Calculated properties

We ran SCAN on lanthanum manganese aluminum oxide (La<sub>2</sub>MnAlO<sub>6</sub>) (P4/mmm) and found that its D(E) averaged from about 0.2 eV below to about 0.2 eV above E<sub>F</sub> is 0.080 states/eV per atom and its largest on-site spin moment is 3.652 μB.
When BaSrFeBiO6 (F-43m) (+2.4% biaxial strain in the (001) plane) is calculated with GGA-PBEsol (remark: not the ground state; doubtful), the D(E) averaged from about 0.2 eV below to about 0.2 eV above E<sub>F</sub> is 0.098 states/eV per atom and the spin polarization near E<sub>F</sub> is -65.77 %.
In the lab, MnBi (P63/mmc) shows an ordered moment of 3.9 μB (for Mn, at 5 K, by neutron diffraction, on a single crystal). We ran AM05 on manganese bismuth (P6<sub>3</sub>/mmc) (ε<sub>biax</sub> = -2.25% in the (11-20) plane) and found that its D(E) averaged from about 0.2 eV below to about 0.2 eV above E<sub>F</sub> is 0.548 states/eV per atom, its Fermi velocity averaged over the Fermi surface is 4.989 10⁵ m/s, its spin polarization near E<sub>F</sub> is -0.87 %, its largest on-site spin moment is 3.330 μB, its energy difference ΔE with respect to the unstrained lattice is 7.911 meV/atom and its direction-averaged in-plane stress σ<sub>ip</sub> (positive for tension) is -2.661 GPa.
We ran r²SCAN on ordered Hf<sub>0.25</sub>Ti<sub>0.75</sub>Si (Pm) and found that its D(E) averaged from about 0.2 eV below to about 0.2 eV above E<sub>F</sub> is 0.264 states/eV per atom.
When NiIn2SnO6 (P-6m2) (+3.6% biaxial strain in the (0001) plane) is calculated with LAK, the D(E) averaged from about 0.2 eV below to about 0.2 eV above E<sub>F</sub> is 0.139 states/eV per atom.
We ran GGA-PBE on zirconium tungsten nitride (ZrWN<sub>2</sub>) (R-3m) (at p = 10 GPa) and found that its D(E) averaged from about 0.2 eV below to about 0.2 eV above E<sub>F</sub> is 0.443 states/eV per atom and its Fermi velocity averaged over the Fermi surface is 6.365 10⁵ m/s.
We ran GGA-PBE on NbAl<sub>2</sub> intermetallic (I4/mmm) (at p = 3 GPa) and found that its D(E) averaged from about 0.2 eV below to about 0.2 eV above E<sub>F</sub> is 0.690 states/eV per atom and its Fermi velocity averaged over the Fermi surface is 4.617 10⁵ m/s.
We ran GGA-PBE on barium aluminum tin oxide (BaAl<sub>2</sub>SnO<sub>6</sub>) (P4/mmm) and found that its D(E) averaged from about 0.2 eV below to about 0.2 eV above E<sub>F</sub> is 0.248 states/eV per atom.
We ran GGA-PBEsol on La2TiMnS6 (Fm-3m) and found that its D(E) averaged from about 0.2 eV below to about 0.2 eV above E<sub>F</sub> is 0.422 states/eV per atom, its spin polarization near E<sub>F</sub> is -17.50 % and its largest on-site spin moment is 2.734 μB.
We ran GGA-PBE on CoCuInSb (Pmn21) and found that its D(E) averaged from about 0.2 eV below to about 0.2 eV above E<sub>F</sub> is 0.630 states/eV per atom.
We ran LDA on hafnium titanium vanadium nitride (HfTi<sub>2</sub>V<sub>2</sub>N<sub>5</sub>) (R-3m) (uniaxial [0001] strain of +1.6%, laterally clamped) and found that its D(E) averaged from about 0.2 eV below to about 0.2 eV above E<sub>F</sub> is 0.517 states/eV per atom.
We ran LDA on molybdenum carbide (MoC<sub>2</sub>) (P6<sub>2</sub>22) and found that its D(E) averaged from about 0.2 eV below to about 0.2 eV above E<sub>F</sub> is 0.359 states/eV per atom.
We ran AM05 on δ1-molybdenum mononitride and found that its D(E) averaged from about 0.2 eV below to about 0.2 eV above E<sub>F</sub> is 0.533 states/eV per atom and its Fermi velocity averaged over the Fermi surface is 6.394 10⁵ m/s.
We ran GGA-PBE on TaSbS<sub>5</sub> (I4mm) and found that its D(E) averaged from about 0.2 eV below to about 0.2 eV above E<sub>F</sub> is 0.443 states/eV per atom.
We ran r²SCAN on cobalt aluminum carbide (Co<sub>6</sub>Al<sub>2</sub>C) (P4/mmm) and found that its D(E) averaged from about 0.2 eV below to about 0.2 eV above E<sub>F</sub> is 0.614 states/eV per atom, its spin polarization near E<sub>F</sub> is -14.36 % and its largest on-site spin moment is 1.595 μB.
We ran r²SCAN on ordered Ta<sub>0.5</sub>Nb<sub>0.5</sub>N (Pmma) (+0.5% uniaxial strain parallel to [010]) and found that its D(E) averaged from about 0.2 eV below to about 0.2 eV above E<sub>F</sub> is 0.163 states/eV per atom, its energy difference ΔE with respect to the unstrained lattice is 0.428 meV/atom and its uniaxial normal stress (compression negative) is 2.665 GPa.
When La<sub>2</sub>CuAl intermetallic (P4/mmm) (uniaxial [001] strain of -1.5%, laterally clamped) is calculated with GGA-PBEsol, the D(E) averaged from about 0.2 eV below to about 0.2 eV above E<sub>F</sub> is 0.876 states/eV per atom and the Fermi velocity averaged over the Fermi surface is 3.187 10⁵ m/s.
In the lab, Fe0.5Ni0.5 (alloy, Fm-3m) shows an ordered moment of 2.6 μB (for Fe, neutron diffraction and magnetometry). When FeNi intermetallic (Pm-3m) is calculated with rev-vdW-DF2, the D(E) averaged from about 0.2 eV below to about 0.2 eV above E<sub>F</sub> is 1.580 states/eV per atom, the Fermi velocity averaged over the Fermi surface is 2.378 10⁵ m/s, the spin polarization near E<sub>F</sub> is -82.83 % and the largest on-site spin moment is 2.686 μB.
When zirconium molybdenum nitride (ZrMoN<sub>2</sub>) (P-6m2) (under biaxial strain of +1% in the (0001) plane, other dimensions fixed) is calculated with GGA-PBEsol, the D(E) averaged from about 0.2 eV below to about 0.2 eV above E<sub>F</sub> is 0.547 states/eV per atom, the Fermi velocity averaged over the Fermi surface is 2.703 10⁵ m/s, the energy difference ΔE with respect to the unstrained lattice is 4.351 meV/atom and the direction-averaged in-plane stress σ<sub>ip</sub> (positive for tension) is 6.536 GPa.
We ran SCAN on gold tin antimonide (AuSn<sub>8</sub>Sb) (C222) (ε<sub>biax</sub> = -1.6% in the (001) plane) (remark: doubtful: the k-mesh, or the interpolation on it, may be too coarse) and found that its D(E) averaged from about 0.2 eV below to about 0.2 eV above E<sub>F</sub> is 0.482 states/eV per atom.
When iron cobalt nickel boride (FeCo<sub>2</sub>NiB<sub>2</sub>) (Fmm2) is calculated with GGA-PBE, the D(E) averaged from about 0.2 eV below to about 0.2 eV above E<sub>F</sub> is 1.006 states/eV per atom, the spin polarization near E<sub>F</sub> is -48.36 % and the largest on-site spin moment is 1.917 μB.
We ran GGA-PBE on hafnium tantalum niobium nitride (HfTa<sub>2</sub>NbN<sub>4</sub>) (Cmmm) (at p = 3 GPa) and found that its D(E) averaged from about 0.2 eV below to about 0.2 eV above E<sub>F</sub> is 0.380 states/eV per atom.
We ran GGA-PBE on B2 LiPd and found that its D(E) averaged from about 0.2 eV below to about 0.2 eV above E<sub>F</sub> is 0.334 states/eV per atom, its Fermi velocity averaged over the Fermi surface is 7.505 10⁵ m/s, its G<sub>Hill</sub> is 30.01 GPa, its Hill-averaged Young's modulus is 79.39 GPa, its C<sub>11</sub> is 98.73 GPa and its C<sub>12</sub> is 62.49 GPa.
We ran AM05 on platinum palladium silicide (PtPdSi) (Pm) and found that its D(E) averaged from about 0.2 eV below to about 0.2 eV above E<sub>F</sub> is 0.196 states/eV per atom.
When HfSi4C3Ge2 (R3m) is calculated with r2SCAN+rVV10, the D(E) averaged from about 0.2 eV below to about 0.2 eV above E<sub>F</sub> is 0.283 states/eV per atom.
When AlB2 (P6/mmm) is calculated with r²SCAN, the D(E) averaged from about 0.2 eV below to about 0.2 eV above E<sub>F</sub> is 0.116 states/eV per atom.
When TaNbCr4 (F-43m) (+2% biaxial strain in the (001) plane, other dimensions held) is calculated with GGA-PBEsol, the D(E) averaged from about 0.2 eV below to about 0.2 eV above E<sub>F</sub> is 1.048 states/eV per atom and the direction-averaged in-plane stress σ<sub>ip</sub> (positive for tension) is 10.07 GPa.
We ran GGA-PBE on Mg<sub>3</sub>Ir intermetallic (P6<sub>3</sub>/mmc) (ε<sub>biax</sub> = +3% in the (0001) plane) and found that its D(E) averaged from about 0.2 eV below to about 0.2 eV above E<sub>F</sub> is 0.351 states/eV per atom.
We ran MS2 on PtPd3SiGe3 (Pm) and found that its D(E) averaged from about 0.2 eV below to about 0.2 eV above E<sub>F</sub> is 0.256 states/eV per atom.
We ran GGA-PBE on hcp silver (ε<sub>biax</sub> = +0.75% in the (0001) plane) and found that its D(E) averaged from about 0.2 eV below to about 0.2 eV above E<sub>F</sub> is 0.294 states/eV per atom, its Fermi velocity averaged over the Fermi surface is 13.13 10⁵ m/s, its energy difference ΔE with respect to the unstrained lattice is 0.894 meV/atom and its direction-averaged in-plane stress σ<sub>ip</sub> (positive for tension) is 1.152 GPa.
When Pd<sub>3</sub>Au<sub>3</sub>In<sub>2</sub> intermetallic (R-3m) is calculated with GGA-PBE, the D(E) averaged from about 0.2 eV below to about 0.2 eV above E<sub>F</sub> is 0.370 states/eV per atom.
We ran GGA-PBEsol on ZrNbAg<sub>2</sub> intermetallic (Amm2) (at the lattice parameters of ZrNbCu<sub>2</sub>) and found that its D(E) averaged from about 0.2 eV below to about 0.2 eV above E<sub>F</sub> is 0.910 states/eV per atom and its Fermi velocity averaged over the Fermi surface is 2.238 10⁵ m/s.